First-principles data

1. tetragonal Na$_{4}$SSe [P4/mmm, #123], +1% (001) biaxial strain: PET-MAD-S 1.6 (machine-learned potential) (remark: without LO-TO splitting) highest zone-center phonon frequency 238 cm-1
2. monoclinic TaNbCN [Cm, #8], 75% unlike-species pairs, Cm ordering: GGA-PBE lattice constant a 7.741 Å, lattice constant b 3.007 Å, lattice constant c 5.203 Å, density 11.07 g/cm³, mean distance to the nearest neighbour 2.232 Å
3. orthorhombic EuAg$_{3}$Au$_{2}$ [Cmmm, #65]: GGA-PBEsol (remark: doubtful) density of states within about 0.2 eV of the Fermi level 0.835 states/eV per atom, spin polarisation near the Fermi level 55.36 %
4. trigonal Tl$_{2}$TiF$_{6}$ [P$\bar{3}$m1, #164]: GGA-PBE elastic constant C33 28.35 GPa, elastic constant C44 3.60 GPa, Poisson's ratio (Hill average) 0.398, longitudinal speed of sound in a polycrystal 2.207 km/s
5. double perovskite Sr$_{2}$NiWO$_{6}$ [I4/m, #87]: GGA-PBE (remark: not the ground state) volume 12.5 Å³/atom; vs experimental value: volume 12.22 Å³/atom (diffraction)
6. orthorhombic Ni$_{2}$GaBi [Pmn2$_{1}$, #31]: GGA-PBE formation energy -0.12 eV/atom
7. monoclinic Ga$_{2}$S$_{3}$ [Cc, #9], +2.25% shear, axes [100] and [010]: PBE+D3 theoretical smallest direct gap 1.591 eV; vs experimental value: unstrained Ga2S3 (monoclinic, Cc): band gap 3.05 eV (single crystal, 300 K, thermoreflectance)
8. trigonal Sn$_{4}$GeS$_{5}$Se$_{5}$ [P3m1, #156], ε_[11$\bar{2}$0] = -2%, uniaxial: PBE+D3(BJ) energy relative to the unstrained cell 2.979 meV/atom, uniaxial stress, positive in tension -2.032 GPa
9. monoclinic GaAl$_{3}$O$_{6}$ [Cm, #8]: GGA-PBEsol (remark: doubtful: it includes the strain energy of another functional's geometry) formation energy -2.80 eV/atom
10. rhombohedral CdCl$_{2}$ [R$\bar{3}$m, #166]: r2SCAN+rVV10 theoretical band gap 4.11 eV; vs experimental value: band gap 6.4 eV (single crystal, near-normal-incidence reflectance)
11. TiAgAl2 [P4/mmm], at 4.5 GPa: SevenNet-0 (machine-learned potential) volume 15.8 Å³/atom
12. NiSi2 [Fm-3m], -2.4% uniaxial strain along [001]: LAK volume 13.2 Å³/atom; vs experimental value: unstrained NiSi2 (Fm-3m): volume 13.17 Å³/atom (diffraction)
13. tetragonal CaBaZr$_{2}$O$_{6}$ [P4mm, #99]: rigid-ion Morse (force field) (remark: doubtful) lowest optical phonon at the zone centre (negative if imaginary) -84.53 cm⁻¹
14. HfZrSiTa [Pm]: GGA-PBEsol formation energy -0.28 eV/atom
15. α-Ti: WC resistivity times mean free path, ρλ (in the basal plane) 12.40 10⁻¹⁶ Ω m², resistivity times mean free path, ρλ (along c) 9.906 10⁻¹⁶ Ω m²
16. orthorhombic W$_{2}$MoReS$_{8}$ [Pmm2, #25], ε_[100] = +1.5%, uniaxial: GFN1-xTB (tight binding) (remark: doubtful: it relaxed to a cell whose proportions differ from the given one's by over 8%) density of states within about 0.4 eV of the Fermi level 0.209 states/eV per atom, energy relative to the unstrained cell 1.334 meV/atom, uniaxial stress, positive in tension 1.763 GPa